{"compound": "orthorhombic CuHfNaSe3", "space_group": "Pnma", "method": "Boltzmann equation in the hybrid HSE06", "share of the lattice thermal conductivity that is tunnelling between modes at 300 K by the Boltzmann equation in HSE06 [%]": 13.00, "mean width of the phonons, as a share of their frequency, at 300 K by the Boltzmann equation in HSE06 [%]": 4.90, "mean lattice thermal conductivity in HSE06 at 300 K [W/(m K)]": 1.26}
{"compound": "cubic ordered Ge0.125Si0.875", "space_group": "P-43m", "method": "Boltzmann equation in the hybrid HSE06", "share of the lattice thermal conductivity that is tunnelling between modes at 300 K by the Boltzmann equation in HSE06 [%]": 0.00, "ratio of the best direction's lattice thermal conductivity to the worst's at 300 K by the Boltzmann equation in HSE06": 1.00, "lattice thermal conductivity in its worst direction at 300 K by the Boltzmann equation in HSE06 [W/(m K)]": 70.88, "mean width of the phonons, as a share of their frequency, at 300 K by the Boltzmann equation in HSE06 [%]": 0.30, "mean lattice thermal conductivity in HSE06 at 300 K [W/(m K)]": 70.88}
{"compound": "α-zinc pyrovanadate", "space_group": "C2/c", "method": "Boltzmann equation in the hybrid HSE06", "share of the lattice thermal conductivity that is tunnelling between modes at 300 K by the Boltzmann equation in HSE06 [%]": 19.00, "ratio of the best direction's lattice thermal conductivity to the worst's at 300 K by the Boltzmann equation in HSE06": 1.37, "lattice thermal conductivity in its worst direction at 300 K by the Boltzmann equation in HSE06 [W/(m K)]": 2.41, "mean width of the phonons, as a share of their frequency, at 300 K by the Boltzmann equation in HSE06 [%]": 3.80, "mean lattice thermal conductivity in HSE06 at 300 K [W/(m K)]": 2.84}
{"compound": "LaCrTeO6", "space_group": "P-31c", "method": "Boltzmann equation in the hybrid HSE06", "share of the lattice thermal conductivity that is tunnelling between modes at 300 K by the Boltzmann equation in HSE06 [%]": 3.41, "mean width of the phonons, as a share of their frequency, in HSE06 at 300 K [%]": 0.9}
{"compound": "tetragonal In2MoO6", "space_group": "P42/mnm", "method": "Boltzmann equation in the hybrid HSE06", "share of the lattice thermal conductivity that is tunnelling between modes at 300 K by the Boltzmann equation in HSE06 [%]": 11.80, "ratio of the best direction's lattice thermal conductivity to the worst's at 300 K by the Boltzmann equation in HSE06": 1.08, "lattice thermal conductivity in its worst direction at 300 K by the Boltzmann equation in HSE06 [W/(m K)]": 5.56, "mean width of the phonons, as a share of their frequency, at 300 K by the Boltzmann equation in HSE06 [%]": 4.58, "mean lattice thermal conductivity at 300 K by the Boltzmann equation in HSE06 [W/(m K)]": 5.86, "mean lattice thermal conductivity in HSE06 at 300 K in grains of 20 nm [W/(m K)]": 3.38}
{"compound": "wurtzite-derived zinc antimony nitride", "space_group": "Cmc21", "method": "Boltzmann equation in the hybrid HSE06", "share of the lattice thermal conductivity that is tunnelling between modes at 300 K by the Boltzmann equation in HSE06 [%]": 0.65, "ratio of the best direction's lattice thermal conductivity to the worst's at 300 K by the Boltzmann equation in HSE06": 1.40, "lattice thermal conductivity in its worst direction at 300 K by the Boltzmann equation in HSE06 [W/(m K)]": 29.65, "mean width of the phonons, as a share of their frequency, at 300 K by the Boltzmann equation in HSE06 [%]": 0.82, "mean lattice thermal conductivity in HSE06 at 300 K [W/(m K)]": 35.2}
{"compound": "scheelite-type europium(II) molybdate", "method": "Boltzmann equation in the hybrid HSE06", "share of the lattice thermal conductivity that is tunnelling between modes at 300 K by the Boltzmann equation in HSE06 [%]": 8.56, "mean width of the phonons, as a share of their frequency, in HSE06 at 300 K [%]": 2.3}
{"compound": "tetragonal AgAlMg2S4", "space_group": "I-42m", "method": "Boltzmann equation in the hybrid HSE06", "share of the lattice thermal conductivity that is tunnelling between modes at 300 K by the Boltzmann equation in HSE06 [%]": 4.20, "ratio of the best direction's lattice thermal conductivity to the worst's at 300 K by the Boltzmann equation in HSE06": 1.07, "lattice thermal conductivity in its worst direction at 300 K by the Boltzmann equation in HSE06 [W/(m K)]": 3.87, "mean width of the phonons, as a share of their frequency, at 300 K by the Boltzmann equation in HSE06 [%]": 2.10, "mean lattice thermal conductivity in HSE06 at 300 K [W/(m K)]": 3.97}
{"compound": "orthorhombic AsPSnZn", "space_group": "I212121", "method": "Boltzmann equation in the hybrid HSE06", "share of the lattice thermal conductivity that is tunnelling between modes at 300 K by the Boltzmann equation in HSE06 [%]": 0.00, "ratio of the best direction's lattice thermal conductivity to the worst's at 300 K by the Boltzmann equation in HSE06": 1.07, "lattice thermal conductivity in its worst direction at 300 K by the Boltzmann equation in HSE06 [W/(m K)]": 21.95, "mean width of the phonons, as a share of their frequency, at 300 K by the Boltzmann equation in HSE06 [%]": 0.80, "mean lattice thermal conductivity in HSE06 at 300 K [W/(m K)]": 22.46, "experiment": "AsPSnZn (alloy, I-42d): thermal conductivity = 2.3 W/(m K) (300 K, flash thermal diffusivity)"}
{"compound": "orthorhombic AgCaO4P", "space_group": "Cmcm", "method": "Boltzmann equation in the hybrid HSE06", "share of the lattice thermal conductivity that is tunnelling between modes at 300 K by the Boltzmann equation in HSE06 [%]": 18.06, "ratio of the best direction's lattice thermal conductivity to the worst's at 300 K by the Boltzmann equation in HSE06": 1.61, "lattice thermal conductivity in its worst direction at 300 K by the Boltzmann equation in HSE06 [W/(m K)]": 1.88, "mean width of the phonons, as a share of their frequency, at 300 K by the Boltzmann equation in HSE06 [%]": 4.22, "mean lattice thermal conductivity in HSE06 at 300 K [W/(m K)]": 2.36}
{"compound": "orthorhombic As3LaZn3", "space_group": "Pnma", "method": "Boltzmann equation in the hybrid HSE06", "share of the lattice thermal conductivity that is tunnelling between modes at 300 K by the Boltzmann equation in HSE06 [%]": 14.00, "ratio of the best direction's lattice thermal conductivity to the worst's at 300 K by the Boltzmann equation in HSE06": 2.20, "lattice thermal conductivity in its worst direction at 300 K by the Boltzmann equation in HSE06 [W/(m K)]": 1.18, "mean width of the phonons, as a share of their frequency, at 300 K by the Boltzmann equation in HSE06 [%]": 2.80, "mean lattice thermal conductivity at 300 K by the Boltzmann equation in HSE06 [W/(m K)]": 1.75, "mean lattice thermal conductivity in HSE06 at 300 K in grains of 20 nm [W/(m K)]": 0.920}
{"compound": "BaZr(BO3)2", "space_group": "R-3c", "method": "Boltzmann equation in the hybrid HSE06", "share of the lattice thermal conductivity that is tunnelling between modes at 300 K by the Boltzmann equation in HSE06 [%]": 17.31, "ratio of the best direction's lattice thermal conductivity to the worst's at 300 K by the Boltzmann equation in HSE06": 1.30, "lattice thermal conductivity in its worst direction at 300 K by the Boltzmann equation in HSE06 [W/(m K)]": 1.88, "mean width of the phonons, as a share of their frequency, at 300 K by the Boltzmann equation in HSE06 [%]": 3.47, "mean lattice thermal conductivity at 300 K by the Boltzmann equation in HSE06 [W/(m K)]": 2.25, "mean lattice thermal conductivity in HSE06 at 300 K in grains of 20 nm [W/(m K)]": 1.53}